Relaxed structures from a DFT study of C on O's site in SrBi2Ta2O9 (Cmc21)

They can include metastable forms and reference structures, such as a clean host or a free molecule. Learned potentials proposed many of the starting structures, and made any amorphous part.

A periodic cell (Bi16CO71Sr8Ta16, charge -2), relaxed in HSE06 with forces of up to 0.12 eV/Å left:
112
Lattice="0 0 -11.1166 0 11.1055 -5.5583 12.5713 -2.7764 0" pbc="T T T"
O 10.414 8.409 -15.535
O 1.69 8.377 -15.418
O 6.303 8.419 -15.155
O 8.663 4.567 -14.064
O -0.001 6.693 -14.106
O 3.911 7.318 -14.097
Ta 10.481 4.189 -14.013
Ta 2.096 6.949 -14.012
Sr 0.013 9.741 -13.992
Bi 5.058 3.947 -13.501
Bi 7.534 6.742 -13.496
Bi 5.047 9.548 -13.499
O 10.478 2.707 -12.75
O 2.079 5.478 -12.739
O 10.457 8.254 -12.747
O 1.678 2.727 -12.633
O 10.907 5.503 -12.629
O 1.67 8.27 -12.629
O 6.374 2.739 -12.4
O 6.272 8.201 -12.351
O 6.278 5.449 -12.329
O 8.649 1.022 -11.366
O 8.654 6.591 -11.392
O 3.91 9.401 -11.401
O 12.553 1.639 -11.311
O 3.911 3.795 -11.312
O 12.547 7.166 -11.282
Sr 0.001 1.383 -11.191
Ta 10.487 1.389 -11.232
Ta 2.088 4.15 -11.227
Sr -0.001 6.933 -11.208
Ta 10.481 6.93 -11.235
Ta 2.077 9.716 -11.249
Bi 7.511 4.319 -10.76
Bi 7.574 -1.229 -10.713
Bi 5.076 7.112 -10.711
Bi 4.911 1.51 -10.479
O 2.08 0.071 -9.957
O 10.451 2.855 -9.962
O 2.076 5.616 -9.954
O 10.479 8.397 -9.969
O 10.858 0.069 -9.861
O 1.666 2.823 -9.858
O 1.686 8.372 -9.862
O 10.852 5.595 -9.85
O 6.334 0.058 -9.563
O 6.336 2.907 -9.607
O 6.368 5.739 -9.621
O 6.251 8.501 -9.575
O 12.471 -1.639 -8.58
O 8.645 -0.967 -8.572
O 3.912 7.329 -8.568
O 12.561 3.925 -8.537
O 8.645 4.558 -8.497
Ta 2.093 6.96 -8.457
Ta 10.505 -1.38 -8.444
Ta 2.15 1.41 -8.439
Sr 12.566 1.404 -8.441
C 4.075 1.717 -8.429
Ta 10.476 4.183 -8.444
Sr 0.002 9.728 -8.44
Bi 4.891 3.74 -7.968
Bi 7.557 1.165 -7.938
Bi 7.537 6.702 -7.912
Bi 5.06 9.572 -7.926
O 1.963 -0.085 -7.167
O 10.472 2.695 -7.189
O 2.082 5.484 -7.182
O 10.486 8.252 -7.196
O 10.886 -0.048 -7.066
O 1.624 2.729 -7.076
O 10.898 5.5 -7.07
O 1.679 8.284 -7.075
O 6.319 -0.13 -6.783
O 6.25 8.205 -6.805
O 6.369 2.7 -6.708
O 6.324 5.519 -6.659
O 8.662 0.993 -5.794
O 3.881 3.735 -5.799
O 8.67 6.577 -5.784
O 3.92 9.379 -5.787
Sr 0.003 1.356 -5.664
Ta 10.489 1.383 -5.671
O 12.562 1.656 -5.749
Ta 2.06 4.149 -5.681
Ta 10.489 6.942 -5.67
O 12.567 7.198 -5.743
Ta 2.091 9.717 -5.673
Sr 0.005 6.94 -5.649
Bi 5.051 1.557 -5.219
Bi 7.492 4.322 -5.217
Bi 5.096 7.076 -5.203
Bi 7.561 -1.196 -5.124
O 2.082 0.059 -4.394
O 10.458 2.85 -4.403
O 2.099 5.609 -4.398
O 10.903 0.055 -4.299
O 1.657 2.822 -4.297
O 10.892 5.609 -4.294
O 6.323 0.149 -4.03
O 6.237 2.912 -4.038
O 6.281 5.641 -3.972
O 8.675 -1.03 -3.05
O 12.568 -1.639 -2.986
O 3.91 1.763 -3.022
Ta 10.505 -1.378 -2.899
Ta 2.088 1.403 -2.899
Sr -0.001 4.191 -2.868
Bi 7.543 1.241 -2.343
O 2.079 -0.065 -1.625
O 10.884 -0.053 -1.518
O 6.396 -0.19 -1.283

A periodic cell (Bi16CO71Sr8Ta16, charge +6), relaxed in DD-RSH-CAM with forces of up to 0.16 eV/Å left:
112
Lattice="0 0 -11.1166 0 11.1055 -5.5583 12.5713 -2.7764 0" pbc="T T T"
O 10.522 8.356 -15.463
O 1.711 8.334 -15.425
O 6.239 8.678 -15.231
O 8.69 4.555 -14.139
O 0.03 6.72 -14.076
O 3.938 7.316 -14.147
Ta 10.551 4.168 -13.98
Ta 2.069 6.942 -13.988
Sr 0.009 9.676 -14.005
Bi 5.136 4.206 -13.498
Bi 7.648 6.855 -13.439
Bi 5.025 9.575 -13.327
O 10.555 2.724 -12.702
O 2.118 5.491 -12.707
O 10.503 8.266 -12.701
O 10.911 5.51 -12.648
O 1.722 8.289 -12.644
O 6.161 2.611 -12.398
O 6.255 8.152 -12.362
O 6.452 5.452 -12.349
Bi 4.582 1.458 -11.634
O 8.72 1.031 -11.384
O 3.909 3.614 -11.43
O 3.962 9.362 -11.38
O 0.063 4.362 -11.292
O 8.707 6.426 -11.306
O 0.02 9.945 -11.3
Sr 12.562 -1.417 -11.237
Ta 10.547 1.361 -11.209
Ta 2.077 4.15 -11.22
Sr 0.033 6.913 -11.229
Ta 10.607 6.937 -11.206
Ta 2.115 9.707 -11.241
Bi 7.52 -1.559 -11.126
Bi 7.778 4.574 -10.73
Bi 5.092 7.085 -10.74
O 2.111 0.024 -9.921
O 10.905 -0.004 -9.855
O 1.714 2.769 -9.865
O 10.544 2.796 -9.917
O 2.174 5.559 -9.923
O 10.947 5.566 -9.879
O 1.767 8.344 -9.883
O 10.493 8.352 -9.911
O 6.369 5.649 -9.611
O 6.211 8.451 -9.605
O 5.766 1.09 -9.46
C 5.183 1.852 -8.653
O 3.928 1.873 -8.554
O 8.724 4.624 -8.614
O 0.045 6.718 -8.558
O 0.045 1.118 -8.498
Ta 1.926 1.38 -8.45
Ta 2.048 6.974 -8.451
Ta 10.486 -1.391 -8.441
O 8.661 -0.99 -8.447
Sr 0.019 4.188 -8.444
Ta 10.563 4.169 -8.444
O 3.973 7.277 -8.446
Sr 0.014 9.71 -8.431
Bi 4.905 9.294 -7.974
O 5.86 2.659 -7.93
Bi 7.682 6.616 -7.899
Bi 7.922 0.932 -7.842
Bi 4.704 4.612 -7.794
O 2.126 -0.054 -7.165
O 10.563 2.725 -7.157
O 2.073 5.5 -7.178
O 10.928 -0.047 -7.111
O 1.715 2.73 -7.085
O 10.911 5.514 -7.092
O 1.692 8.292 -7.105
O 10.554 8.298 -7.139
O 6.404 -0.12 -6.834
O 6.336 5.416 -6.801
O 6.361 8.253 -6.825
O 8.717 1.012 -5.873
O 3.955 3.999 -5.903
O 8.681 6.592 -5.813
O 3.898 9.268 -5.835
Sr 0.005 1.383 -5.657
Ta 2.077 4.162 -5.657
O 0.034 4.352 -5.724
Ta 10.559 6.916 -5.655
O 0.016 9.925 -5.728
Ta 10.583 1.382 -5.646
Sr 0.023 6.926 -5.649
Ta 2.071 9.682 -5.641
Bi 7.519 -1.185 -4.996
Bi 7.639 4.472 -4.963
Bi 4.939 7.232 -4.97
Bi 4.967 1.53 -4.765
O 2.13 0.02 -4.377
O 10.541 2.795 -4.361
O 2.065 5.582 -4.363
O 10.873 0.005 -4.309
O 1.851 2.775 -4.323
O 10.89 5.56 -4.32
O 6.203 3.056 -4.03
O 6.309 0.155 -3.921
O 6.391 5.823 -3.908
O 0.043 1.15 -3.018
Ta 10.482 -1.374 -2.873
O 8.641 -1.019 -2.905
Ta 1.972 1.364 -2.885
Sr 0.023 4.179 -2.865
O 3.985 1.609 -2.83
Bi 7.657 1.205 -2.165
O 2.076 -0.053 -1.576
O 10.931 -0.044 -1.541
O 1.699 2.702 -1.539
O 6.326 -0.11 -1.09

A periodic cell (Bi16CO71Sr8Ta16, charge +5, net moment 1 μB), relaxed in DD-RSH-CAM with forces of up to 0.45 eV/Å left:
112
Lattice="0 0 -11.1166 0 11.1055 -5.5583 12.5713 -2.7764 0" pbc="T T T"
O 10.512 8.386 -15.454
O 1.713 8.349 -15.446
O 6.232 8.601 -15.235
O 3.939 7.347 -14.153
O 8.701 4.507 -14.113
O 0.043 6.741 -14.117
Ta 10.545 4.178 -13.991
Sr 12.564 6.923 -14.025
Ta 2.049 6.964 -14.011
Bi 5.179 4.239 -13.625
Bi 7.626 6.868 -13.475
Bi 4.959 9.41 -13.315
O 1.67 2.717 -12.654
O 10.606 2.742 -12.693
O 2.063 5.519 -12.711
O 10.924 5.522 -12.661
O 1.706 8.307 -12.665
O 10.493 8.292 -12.705
O 6.143 2.623 -12.438
O 6.489 5.412 -12.402
O 6.265 8.113 -12.346
Bi 4.422 1.591 -11.809
O 3.893 3.684 -11.502
O 8.68 1.084 -11.392
O 3.926 9.297 -11.352
Sr 12.551 -1.381 -11.256
O 8.704 6.457 -11.339
O 0.008 9.964 -11.318
Ta 10.492 1.38 -11.212
Ta 2.059 4.176 -11.243
O 0.06 4.337 -11.234
Sr 0.013 6.913 -11.23
Ta 10.606 6.965 -11.232
Ta 2.092 9.702 -11.237
Bi 7.462 -1.502 -11.096
Bi 7.782 4.618 -10.788
Bi 5.041 7.051 -10.606
O 2.145 0.021 -9.919
O 10.86 0.008 -9.857
O 1.829 2.761 -9.863
O 10.526 2.818 -9.919
O 2.163 5.585 -9.935
O 10.923 5.583 -9.888
O 1.703 8.353 -9.893
O 10.507 8.363 -9.92
O 5.563 0.411 -9.649
O 6.406 5.66 -9.608
O 6.213 8.477 -9.584
C 5.201 1.24 -8.847
O 8.71 4.631 -8.575
O 0.037 6.721 -8.569
O 0.067 1.149 -8.505
Ta 1.905 1.361 -8.467
Sr 0.011 4.194 -8.471
Ta 10.552 4.201 -8.451
Ta 2.053 6.974 -8.46
O 3.949 7.356 -8.546
Ta 10.377 -1.336 -8.442
O 8.603 -0.961 -8.4
O 4.116 1.632 -8.432
Sr 0.011 9.738 -8.439
Bi 4.92 9.401 -7.973
Bi 7.706 6.673 -7.886
Bi 7.709 1.143 -7.682
Bi 5.102 4.131 -7.614
O 2.116 -0.054 -7.153
O 10.575 2.749 -7.154
O 2.05 5.528 -7.171
O 10.931 -0.028 -7.109
O 1.818 2.741 -7.11
O 10.911 5.542 -7.094
O 1.679 8.308 -7.118
O 10.59 8.326 -7.14
O 6.339 8.277 -6.811
O 6.306 -0.093 -6.713
O 6.352 2.683 -6.683
O 6.388 5.499 -6.735
O 3.897 9.246 -5.875
O 8.713 1.07 -5.842
O 3.992 4.026 -5.837
O 8.691 6.688 -5.843
Sr 0.003 1.406 -5.672
Ta 10.59 1.395 -5.669
Ta 2.091 4.195 -5.689
O 0.056 4.345 -5.748
Sr 0.012 6.941 -5.672
Ta 10.556 6.957 -5.651
Ta 2.076 9.703 -5.677
O 0.024 9.95 -5.713
Bi 5.197 1.557 -5.103
Bi 7.541 -1.235 -5.011
Bi 7.661 4.411 -5.006
Bi 4.949 7.202 -5.049
O 2.095 0.018 -4.369
O 10.571 2.803 -4.368
O 2.09 5.591 -4.374
O 10.872 0.025 -4.323
O 1.824 2.797 -4.342
O 10.87 5.58 -4.324
O 6.396 0.205 -3.991
O 6.293 3.039 -3.995
O 6.38 5.773 -3.933
O 0.025 1.186 -3.022
Ta 10.487 -1.356 -2.881
O 8.644 -1.068 -2.949
Ta 1.988 1.4 -2.938
Sr 0.012 4.19 -2.875
O 3.929 1.681 -2.765
Bi 7.594 1.24 -2.232
O 2.066 -0.028 -1.581
O 10.9 -0.015 -1.542
O 6.307 -0.137 -1.2

A periodic cell (Bi16CO71Sr8Ta16, charge +4), relaxed in DD-RSH-CAM with forces of up to 0.28 eV/Å left:
112
Lattice="0 0 -11.1166 0 11.1055 -5.5583 12.5713 -2.7764 0" pbc="T T T"
O 10.598 8.364 -15.455
O 1.703 8.346 -15.446
O 6.189 8.569 -15.159
O 8.707 4.507 -14.141
O 0.035 6.734 -14.095
O 3.924 7.345 -14.129
Ta 10.55 4.177 -14.003
Ta 2.042 6.963 -14.005
Sr 12.565 6.952 -14.034
Bi 5.145 4.252 -13.542
Bi 7.593 6.899 -13.476
Bi 4.914 9.41 -13.307
O 1.688 2.703 -12.651
O 10.59 2.736 -12.688
O 2.061 5.511 -12.727
O 10.92 5.525 -12.663
O 1.692 8.305 -12.658
O 10.497 8.293 -12.712
O 6.131 2.64 -12.412
O 6.478 5.444 -12.386
O 6.261 8.146 -12.332
Bi 4.432 1.564 -11.779
O 3.905 3.722 -11.53
O 8.674 1.058 -11.391
O 8.713 6.474 -11.316
O 3.917 9.254 -11.312
O 0.019 9.988 -11.339
Sr -0.001 1.384 -11.227
Ta 10.485 1.368 -11.224
Ta 2.061 4.174 -11.24
O 0.066 4.333 -11.242
Sr 0.005 6.898 -11.228
Ta 10.607 6.964 -11.233
Ta 2.087 9.697 -11.233
Bi 7.328 -1.303 -10.928
Bi 7.789 4.641 -10.745
Bi 5.054 7.077 -10.592
O 2.123 0.015 -9.952
O 2.163 5.594 -9.954
O 10.88 -0.004 -9.861
O 1.873 2.768 -9.871
O 10.527 2.799 -9.918
O 10.944 5.578 -9.894
O 1.68 8.356 -9.887
O 10.513 8.363 -9.921
O 5.528 0.256 -9.796
O 6.409 5.677 -9.577
O 6.238 8.488 -9.56
C 5.401 1.121 -8.908
O 8.576 -1.096 -8.559
O 4.26 1.594 -8.608
O 8.721 4.619 -8.602
O 0.034 6.684 -8.555
O 3.94 7.348 -8.553
Ta 10.349 -1.349 -8.473
O 0.163 1.182 -8.463
Ta 2.026 1.352 -8.467
Sr 0.011 4.149 -8.454
Ta 10.547 4.175 -8.451
Ta 2.055 6.958 -8.464
Sr 0.003 9.729 -8.438
Bi 4.936 9.419 -7.985
Bi 7.637 6.769 -7.836
Bi 7.453 1.301 -7.738
Bi 5.014 4.165 -7.599
O 2.217 -0.083 -7.181
O 2.099 5.51 -7.186
O 10.847 -0.033 -7.11
O 1.941 2.725 -7.116
O 10.546 2.749 -7.128
O 10.918 5.529 -7.101
O 1.671 8.282 -7.119
O 10.562 8.315 -7.149
O 6.332 8.322 -6.758
O 6.297 -0.109 -6.662
O 6.312 2.761 -6.655
O 6.321 5.546 -6.728
O 3.894 9.248 -5.886
O 4 4.038 -5.782
O 0.088 4.305 -5.8
O 8.697 6.652 -5.823
O 0.028 9.941 -5.756
O 8.668 1.064 -5.657
Sr 0.003 1.43 -5.711
Ta 10.484 1.37 -5.669
Sr 12.568 4.135 -5.673
Ta 2.068 4.192 -5.679
Ta 10.558 6.946 -5.673
Ta 2.071 9.682 -5.685
Bi 7.542 -1.144 -5.068
Bi 4.952 7.193 -5.062
Bi 5.105 1.612 -4.986
Bi 7.64 4.423 -5.005
O 2.107 0.031 -4.393
O 10.616 2.792 -4.36
O 2.067 5.604 -4.38
O 10.917 0.012 -4.324
O 1.826 2.794 -4.335
O 10.889 5.573 -4.332
O 6.354 0.217 -3.966
O 6.285 3.043 -3.954
O 6.385 5.801 -3.938
O 0.04 1.166 -3.016
Ta 10.483 -1.349 -2.891
O 8.665 -0.995 -2.946
Ta 1.98 1.386 -2.935
Sr 0.004 4.188 -2.888
O 3.943 1.668 -2.804
Bi 7.572 1.269 -2.282
O 2.089 -0.05 -1.605
O 10.925 -0.021 -1.539
O 6.225 -0.065 -1.255

A periodic cell (Bi16CO71Sr8Ta16, charge +3, net moment 1 μB), relaxed in DD-RSH-CAM with forces of up to 0.20 eV/Å left:
112
Lattice="0 0 -11.1166 0 11.1055 -5.5583 12.5713 -2.7764 0" pbc="T T T"
O 1.695 8.335 -15.451
O 10.605 8.354 -15.454
O 6.163 8.614 -15.195
O 3.922 7.316 -14.165
O 8.708 4.548 -14.109
O 0.033 6.716 -14.101
Ta 10.54 4.172 -14.002
Ta 2.044 6.949 -14.021
Sr 12.568 6.939 -14.029
Bi 5.132 4.262 -13.528
Bi 7.636 6.822 -13.426
Bi 4.956 9.438 -13.31
O 10.589 2.734 -12.687
O 2.061 5.514 -12.71
O 10.937 5.521 -12.662
O 1.696 8.3 -12.666
O 10.478 8.279 -12.707
O 1.67 2.717 -12.647
O 6.116 2.638 -12.404
O 6.47 5.419 -12.357
O 6.259 8.121 -12.345
Bi 4.432 1.561 -11.756
O 3.897 3.719 -11.492
O 8.677 1.05 -11.388
O 8.719 6.418 -11.307
O 3.911 9.249 -11.318
O 0.021 9.991 -11.34
Sr -0.001 1.382 -11.23
Ta 10.484 1.365 -11.222
Ta 2.051 4.171 -11.236
O 0.059 4.345 -11.222
Sr 0.011 6.894 -11.239
Ta 10.595 6.952 -11.227
Ta 2.076 9.692 -11.234
Bi 7.344 -1.313 -10.954
Bi 7.731 4.57 -10.648
Bi 5.046 7.138 -10.628
O 2.124 -0.001 -9.935
O 10.881 -0.006 -9.861
O 1.854 2.756 -9.869
O 10.501 2.809 -9.922
O 2.159 5.584 -9.932
O 10.978 5.58 -9.894
O 1.67 8.343 -9.89
O 10.499 8.35 -9.911
O 5.526 0.327 -9.796
O 6.213 8.542 -9.588
O 6.388 5.746 -9.548
C 5.366 1.141 -8.862
O 8.581 -1.111 -8.587
O 4.206 1.568 -8.554
O 8.755 4.69 -8.613
O 0.026 6.675 -8.56
O 3.923 7.391 -8.551
Ta 10.349 -1.359 -8.474
O 0.148 1.156 -8.473
Ta 2.012 1.347 -8.465
Ta 10.573 4.177 -8.453
Ta 2.064 6.955 -8.461
Sr 0.015 4.14 -8.434
Sr 0.011 9.741 -8.441
Bi 4.943 9.431 -8.004
Bi 5.243 4.155 -7.88
Bi 7.428 1.358 -7.764
Bi 7.695 6.814 -7.836
O 2.201 -0.076 -7.16
O 2.058 5.524 -7.155
O 10.854 -0.049 -7.116
O 1.87 2.723 -7.115
O 10.532 2.752 -7.136
O 10.937 5.526 -7.095
O 1.653 8.285 -7.121
O 10.564 8.307 -7.145
O 6.425 5.506 -6.773
O 6.342 8.326 -6.786
O 6.307 -0.157 -6.696
O 6.349 2.725 -6.542
O 3.887 9.241 -5.891
O 3.992 3.923 -5.783
O 0.038 4.295 -5.767
O 8.708 6.669 -5.825
Sr 12.569 -1.337 -5.704
O 8.684 1.022 -5.704
Ta 10.513 1.37 -5.676
Ta 2.155 4.169 -5.705
Sr 0.015 6.876 -5.672
Ta 10.575 6.938 -5.668
Ta 2.071 9.681 -5.69
O 0.029 9.948 -5.75
Bi 7.556 -1.069 -5.099
Bi 4.955 7.193 -5.062
Bi 5.083 1.706 -5.031
Bi 7.614 4.431 -5.027
O 2.102 0.009 -4.368
O 10.57 2.793 -4.355
O 2.073 5.579 -4.371
O 10.886 -0.001 -4.315
O 1.804 2.777 -4.335
O 10.895 5.564 -4.33
O 6.378 0.281 -3.989
O 6.262 3.085 -3.919
O 6.381 5.813 -3.941
O 0.033 1.165 -3.006
Ta 10.473 -1.349 -2.882
O 8.661 -0.987 -2.892
Ta 1.981 1.395 -2.939
Sr 0.011 4.178 -2.923
O 3.92 1.695 -2.772
Bi 7.556 1.28 -2.299
O 2.081 -0.042 -1.587
O 10.935 -0.021 -1.532
O 6.226 -0.056 -1.251

A periodic cell (Bi16CO71Sr8Ta16, charge +2), relaxed in DD-RSH-CAM with forces of up to 0.27 eV/Å left:
112
Lattice="0 0 -11.1166 0 11.1055 -5.5583 12.5713 -2.7764 0" pbc="T T T"
O 1.694 8.346 -15.446
O 10.613 8.361 -15.45
O 6.132 8.616 -15.229
O 3.922 7.284 -14.187
O 8.706 4.552 -14.133
O 0.027 6.74 -14.07
Ta 10.525 4.183 -13.995
Ta 2.037 6.956 -14.022
Sr 12.564 6.959 -14.014
Bi 5.158 4.292 -13.594
Bi 7.686 6.754 -13.297
Bi 4.963 9.426 -13.301
O 10.593 2.745 -12.678
O 2.072 5.529 -12.7
O 10.908 5.545 -12.654
O 1.715 8.308 -12.668
O 10.595 8.327 -12.708
O 1.686 2.727 -12.633
O 6.114 2.625 -12.423
O 6.426 5.394 -12.331
O 6.254 8.109 -12.327
Bi 4.406 1.591 -11.781
O 3.908 3.729 -11.467
O 8.67 1.088 -11.353
O 8.722 6.709 -11.377
O 3.917 9.242 -11.327
O 0.069 9.988 -11.347
Sr 0.008 1.389 -11.227
Ta 10.471 1.372 -11.224
Ta 2.058 4.185 -11.232
O 0.074 4.36 -11.22
Sr 0.004 6.916 -11.238
Ta 10.553 6.967 -11.227
Ta 2.068 9.7 -11.229
Bi 7.317 -1.323 -10.982
Bi 5.066 7.132 -10.668
Bi 7.487 4.15 -10.368
O 2.126 0.007 -9.935
O 10.896 0 -9.862
O 5.538 0.307 -9.865
O 1.87 2.773 -9.858
O 10.519 2.804 -9.904
O 2.164 5.592 -9.916
O 10.957 5.596 -9.89
O 1.687 8.349 -9.877
O 10.562 8.375 -9.895
O 6.214 8.541 -9.592
O 6.384 5.81 -9.527
C 5.385 1.079 -8.9
O 8.594 -1.1 -8.555
O 4.234 1.552 -8.614
O 8.737 4.622 -8.581
Ta 10.362 -1.346 -8.473
O 0.181 1.185 -8.47
Ta 2.042 1.353 -8.465
Ta 10.577 4.182 -8.455
O 0.031 6.679 -8.55
O 3.922 7.4 -8.531
Sr 0.027 4.143 -8.436
Ta 2.082 6.955 -8.447
Sr 0.003 9.74 -8.444
Bi 5.355 4.121 -8.085
Bi 4.931 9.438 -8.026
Bi 7.693 6.827 -7.892
Bi 7.432 1.298 -7.764
O 2.241 -0.062 -7.162
O 10.86 -0.024 -7.122
O 1.922 2.734 -7.101
O 10.536 2.769 -7.122
O 2.097 5.525 -7.128
O 10.925 5.537 -7.099
O 1.643 8.286 -7.113
O 10.542 8.315 -7.128
O 6.471 5.466 -6.855
O 6.346 8.316 -6.817
O 6.327 -0.21 -6.713
O 6.32 2.725 -6.623
O 3.878 9.25 -5.911
O 0.021 4.301 -5.779
O 8.704 6.65 -5.811
O 0.026 9.956 -5.758
Sr 12.546 -1.35 -5.716
O 8.686 1.026 -5.722
Ta 10.524 1.382 -5.675
Ta 2.159 4.161 -5.683
Sr 0.013 6.883 -5.667
Ta 10.563 6.944 -5.662
Ta 2.071 9.687 -5.695
O 3.956 3.849 -5.499
Bi 7.552 -1.086 -5.091
Bi 5.037 1.78 -5.062
Bi 7.608 4.459 -5.092
Bi 4.953 7.166 -5.062
O 2.109 0.026 -4.365
O 2.011 5.586 -4.359
O 10.888 0.01 -4.304
O 1.708 2.775 -4.32
O 10.578 2.799 -4.343
O 10.906 5.57 -4.324
O 6.376 0.275 -4
O 6.323 5.744 -4.002
O 6.302 3.038 -3.932
Ta 10.477 -1.348 -2.876
O 8.663 -1.001 -2.889
O 0.027 1.158 -2.947
Ta 1.967 1.404 -2.941
Sr 0.005 4.196 -2.909
O 3.905 1.716 -2.799
Bi 7.519 1.277 -2.362
O 2.084 -0.035 -1.586
O 10.929 -0.008 -1.522
O 6.225 -0.078 -1.287

A periodic cell (Bi16CO71Sr8Ta16, charge +1, net moment 1 μB), relaxed in DD-RSH-CAM with forces of up to 0.11 eV/Å left:
112
Lattice="0 0 -11.1166 0 11.1055 -5.5583 12.5713 -2.7764 0" pbc="T T T"
O 10.468 8.372 -15.487
O 1.664 8.364 -15.432
O 6.217 8.553 -15.127
O 8.672 4.554 -14.162
O 3.893 7.321 -14.164
O 12.545 3.936 -14.099
Ta 10.538 4.176 -14
Ta 2.062 6.945 -14.027
Sr 0.021 9.735 -13.994
Bi 5.049 4.005 -13.388
Bi 7.557 6.798 -13.407
Bi 5.017 9.566 -13.442
O 1.683 2.728 -12.652
O 10.507 2.733 -12.718
O 2.065 5.506 -12.729
O 10.881 5.522 -12.654
O 10.5 8.286 -12.717
O 1.662 8.268 -12.649
O 6.285 2.651 -12.388
O 6.203 8.16 -12.373
O 6.361 5.418 -12.341
O 8.689 0.997 -11.373
O 3.909 3.811 -11.388
O 8.666 6.56 -11.351
O 3.901 9.326 -11.391
O 0.017 4.385 -11.323
O 12.564 7.145 -11.276
Ta 2.05 9.712 -11.255
Sr 0.028 1.381 -11.205
Ta 10.52 1.37 -11.233
Ta 2.052 4.164 -11.238
Sr 0.004 6.927 -11.21
Ta 10.511 6.932 -11.216
Bi 7.52 -1.178 -10.728
Bi 7.577 4.405 -10.71
Bi 4.971 7.261 -10.729
Bi 4.933 1.659 -10.568
O 2.133 0.035 -9.937
O 10.916 0.028 -9.886
O 1.75 2.801 -9.88
O 10.51 2.804 -9.939
O 2.057 5.572 -9.931
O 10.892 5.575 -9.885
O 1.72 8.341 -9.871
O 10.507 8.363 -9.926
O 6.373 0.212 -9.595
O 6.129 3.148 -9.638
O 6.293 5.744 -9.591
O 6.182 8.531 -9.592
O 8.692 4.59 -8.622
O 3.924 7.17 -8.557
O 12.561 -1.611 -8.528
O 8.703 -0.851 -8.527
Ta 10.506 4.168 -8.45
O 0.001 6.709 -8.542
Sr 0.004 9.709 -8.451
Ta 10.592 -1.375 -8.441
Ta 2.177 1.406 -8.448
Sr 0.038 4.174 -8.426
Ta 2.06 6.955 -8.444
Bi 5.023 4.502 -8.3
C 4.13 1.733 -8.057
Bi 7.705 0.948 -7.944
Bi 5.072 9.493 -7.866
Bi 7.664 6.746 -7.818
O 5.152 2.155 -7.475
O 1.982 -0.102 -7.164
O 10.476 2.723 -7.166
O 10.515 8.274 -7.161
O 10.919 -0.035 -7.094
O 1.679 2.757 -7.088
O 2.043 5.504 -7.149
O 10.905 5.513 -7.099
O 1.694 8.296 -7.095
O 6.401 5.28 -6.931
O 6.407 -0.236 -6.815
O 6.287 8.138 -6.776
O 8.69 0.932 -5.827
O 8.684 6.544 -5.845
O 3.91 9.294 -5.764
Sr 0.025 1.379 -5.68
Ta 10.532 1.38 -5.662
O 12.524 1.62 -5.732
Ta 2.12 4.131 -5.674
Sr 0.016 6.908 -5.672
Ta 10.547 6.937 -5.668
O 12.567 7.186 -5.737
Ta 2.094 9.702 -5.664
O 3.901 3.825 -5.639
Bi 5.018 7.173 -5.054
Bi 7.543 -1.146 -5.049
Bi 7.62 4.404 -4.983
Bi 4.891 1.603 -4.921
O 2.098 0.031 -4.385
O 10.461 2.815 -4.372
O 2.011 5.603 -4.371
O 10.891 0.013 -4.305
O 1.662 2.788 -4.312
O 10.886 5.581 -4.324
O 6.256 2.949 -4.08
O 6.299 0.168 -3.951
O 6.388 5.774 -4.007
O 8.678 -1.031 -2.989
O 0.026 1.126 -2.979
O 3.896 1.766 -3.024
Ta 10.499 -1.37 -2.89
Ta 2.013 1.387 -2.887
Sr 0.014 4.181 -2.912
Bi 7.547 1.219 -2.29
O 2.074 -0.054 -1.593
O 10.923 -0.043 -1.539
O 6.387 -0.229 -1.251
